Simulation summary

[BEEF-vdW] Cd2Hg2ZnSe5 (R3m, rhombohedral): atomic volume = 29.8 Å3/atom
[DFT-PBEsol] hexagonal cobalt(II) sulfide: atomic volume = 11.9 Å3/atom; vs measured: volume 12.66 Å³/atom (diffraction)